{"formula": "cuprite-type disilver oxide", "xc": "MACE-MPA-0+D3(BJ) (machine-learned potential)", "atomic volume [A^3/atom]": 18.1, "observed": "volume 17.50 Å³/atom (diffraction)"}
{"formula": "GeSi3C3Sn", "sg": "Pm", "xc": "PET-OMAD-S (machine-learned potential)", "atomic volume [A^3/atom]": 13.9}
{"formula": "Mg2Hg2Se2TeS", "sg": "Pm", "xc": "r2SCAN meta-GGA", "atomic volume [A^3/atom]": 28.5}
{"formula": "Sb4Se2STe3", "sg": "C2/m", "xc": "DFT (PBE)", "atomic volume [A^3/atom]": 31.4}
{"formula": "Hf2ZrS2Se4", "sg": "Cm", "xc": "MACE-MPA-0+D3(BJ) (machine-learned potential)", "atomic volume [A^3/atom]": 23.3}
{"formula": "InGa2Al3As5P", "sg": "Cm", "xc": "r2SCAN meta-GGA", "atomic volume [A^3/atom]": 23.3}
{"formula": "HfTaRe", "sg": "Imma", "xc": "DFT (PBEsol)", "atomic volume [A^3/atom]": 18.1}
{"formula": "In4GaSbAs4", "sg": "Imm2", "xc": "PBEsol+D3(BJ)", "atomic volume [A^3/atom]": 27.9}
{"formula": "Mg3ZnO4", "sg": "R-3m", "xc": "MACE-MPA-0+D3(BJ) (machine-learned potential)", "atomic volume [A^3/atom]": 9.5}
{"formula": "Al2AsSb", "sg": "P3m1", "xc": "PET-MAD-S 1.6 (machine-learned potential)", "atomic volume [A^3/atom]": 26.2}
{"formula": "Al5Ga3N8", "sg": "P-4", "xc": "DFT (PBE)", "atomic volume [A^3/atom]": 11.1}
{"formula": "SrCaPd2In", "sg": "Cc", "xc": "SevenNet-0 (machine-learned potential)", "atomic volume [A^3/atom]": 25.0}